ordered Zn0.5Cd0.5Sc2O4 in F-43m, #216 was studied in MACE-MPA-0 (machine-learned potential), where its bulk modulus K equals 144 GPa. Within DFT (PBEsol), LiAl in Fd-3m (on the lattice of LiGa) (remark: without LO-TO splitting) is found to have a maximum zone-center phonon frequency (no LO-TO splitting) of 407 cm⁻¹. AlGaInP3 in P3m1, #156 (+1% biaxial strain in the (0001) plane) was studied in GW (G₀W₀@LDA), where its calculated direct gap Eg,dir equals 1.764 eV. ordered Ta0.5Nb0.5Co3 in P4/mmm, #123 (+2% uniaxial strain along [100]) was studied in DFT (PBE), where its DOS within ~0.2 eV of EF equals 0.948 states/eV per atom. GaSc2N3 in P-3m1, #164 (at 3 GPa) was studied in SevenNet-l3i5 (machine-learned potential) (remark: without LO-TO splitting), where its maximum zone-center phonon frequency (no LO-TO splitting) equals 669 cm⁻¹. B2NP in P3m1, #156 was studied in PET-OMat-S (machine-learned potential), where its bulk modulus K equals 214 GPa. Within HSE06@PBE, NbNaO3 in R3m, #160 is found to have a calculated direct gap Eg,dir of 5.199 eV. Experiment gives NbNaO3 (Pbcm) a smallest direct gap of 4.45 eV (295 K, spectroscopic ellipsometry). LaSb2 in Cmce, #64 was studied in DFT (PBE) (remark: doubtful), where its DOS within ~0.4 eV of EF equals 0.379 states/eV per atom. Within MACE-MPA-0 (machine-learned potential), hexagonal La2O3 (+3% uniaxial strain along [11-20]) is found to have a volume per atom of 17 Å³ per atom. In the lab, unstrained La2O3 (Ia-3) shows a volume of 18.62 Å³/atom (diffraction). HCrSe2 in Cmcm, #63 was studied in DFT-LDA, where its volume per atom equals 18 Å³ per atom. W2Se3Te in P3m1 (at 2 GPa) was studied in DFT-LDA, where its harmonic average of the effective mass of holes over crystal directions equals 0.955 mₑ. ordered In0.25Ga0.25Al0.5N in Cm, #8 was studied in DFT (PBEsol), where its heat of formation equals -0.8 eV atom⁻¹. FeLi2OF3 in P4_1, #76 was studied in DFT (r2SCAN), where its magnetic moment per atom equals 0.0 μ_B/atom. CrMoN2 in Pmm2 was studied in DFT (PBE), where its softest optical mode frequency at q = 0 (negative if unstable) equals 169.8 cm⁻¹. Within DFT (PBEsol), zinc-blende RuN is found to have a DOS within ~0.2 eV of EF of 0.618 states/eV per atom and a mean Fermi velocity ⟨vF⟩ of 4.512 10⁵ m/s. Within DFT (PBEsol), ordered Hf0.25Ti0.75O2 in C2/m, #12 is found to have a d_min(Hf–first shell) of 2.066 Å and a maximum first-shell bond length around hafnium of 2.069 Å.